AgCo3Pd2Sb6 (No. 148) was studied in r2SCAN, where its volume equals 18.9 Å³/atom.
Within HSE06, AuCuInPd (No. 47) (remark: doubtful: it includes the strain energy of another functional's geometry) is found to have a formation energy of -0.37 eV/atom.
Co5Pb (No. 65) (spin polarisation off) was studied in PBEsol, where its volume equals 11.8 Å³/atom.
Within PBEsol, Cu4PdU (No. 216) is found to have a bulk modulus of 173 GPa.
C5H5ClIN (P21/m) (-2.25% uniaxial strain along [001]) was studied in HSE06+D3 (remark: doubtful), where its electron effective mass equals 2.83 m_e.
Within r2SCAN, Lu2ZnNi2 (Immm) (-1.5% uniaxial strain along [100]) is found to have a calculated band gap of 0.00 eV.
Within HSE06, LiNbO3-type zinc metatitanate (No. 161) ([0001] axis strained uniaxially by +2.4%) is found to have a lattice constant a of 5.061 Å, a lattice constant c of 14.06 Å, a density of 5.149 g/cm³, a mean distance to the nearest neighbour of 1.885 Å, a shortest distance from Zn to its first shell of neighbours of 2.032 Å and a longest distance from Zn to its first shell of neighbours of 2.240 Å. When unstrained ZnTiO3 (R3c) is measured, a = 5.095, c = 13.718 Å (powder X-ray diffraction). When unstrained ZnTiO3 (R-3) is measured, the density is 5.12 g/cm³ (298 K).
Within r2SCAN, CoCuSb (No. 216) is found to have a density of 8.116 g/cm³, a mean distance to the nearest neighbour of 2.532 Å, a lattice constant a of 5.847 Å and a mean distance from the Sb site to its 8 nearest neighbours of 2.532 Å.
MnCu2Zn (P4/mmm) was studied in PBEsol+DMFT, where its largest lasting moment of a d shell in the paramagnet equals 3.262 μB and its largest instantaneous moment of a d shell equals 3.459 μB.
LiTaTe2 (No. 194) was studied in optB88-vdW, where its elastic Debye temperature equals 243.5 K.
Within LAK, CuF6KNaRb (No. 216) is found to have a volume of 14.0 Å³/atom.
Within optB88-vdW, IrO4Ti (No. 47) is found to have a density of states within about 0.4 eV of the Fermi level of 0.319 states/eV per atom.
Within r²SCAN+rVV10, ordered In0.5Ga0.5As0.5Sb0.5 (No. 123) is found to have a volume of 23.4 Å³/atom.
ordered Ga0.2Al0.8Sb (No. 119) was studied in SCAN, where its volume equals 29.3 Å³/atom.
Within HSE06, C5CrMo2Zr2 (No. 160) ([0001] axis strained uniaxially by -1%) (remark: doubtful: the average over energy may be far from the value at the Fermi level itself, and can even change the other way) is found to have a density of states within about 0.2 eV of the Fermi level of 0.161 states/eV per atom.
Within HSE06, Ga4ScTa2 (No. 139) (with the lattice vectors of ScV2Ga4) is found to have a bulk modulus of 218 GPa.
Within HSE06, Li2NaP2Y (No. 164) is found to have a volume of 17.5 Å³/atom.
Within PET-OMat-S (machine-learned potential), GeN2Ti4 (No. 63) is found to have a bulk modulus of 186 GPa.
Within PBEsol+SOC, Al3Fe4Mn (No. 123) (remark: doubtful: the run may have ended in a false, metastable or unconverged electronic or spin state) is found to have a density of states within about 0.2 eV of the Fermi level of 1.131 states/eV per atom.
Within r2SCAN, OSSc2Zr6 (No. 225) is found to have a density of states within about 0.2 eV of the Fermi level of 0.497 states/eV per atom.
ScMoFe (Imma) was studied in r2SCAN (remark: doubtful: it includes the strain energy of another functional's geometry), where its formation energy equals 0.05 eV/atom.
Within PBEsol, Cu2MgI4 (Cmmm) is found to have a formation energy of -0.59 eV/atom.
TaPdCuIn (F-43m) was studied in vdW-DF-cx, where its elastic constant C44 equals 94.56 GPa and its Poisson's ratio (Hill average) equals 0.388.
Within HSEsol, Fe3Si (Fm-3m) is found to have a density of states within about 0.2 eV of the Fermi level of 0.625 states/eV per atom, a spin polarisation near the Fermi level of -62.13 % and a largest spin moment on one atom of 2.879 μB. In experiments on Fe3Si (Fm-3m), the ordered moment is 1.35 μB (DO3 ordered, for Fe, polarized neutron diffraction).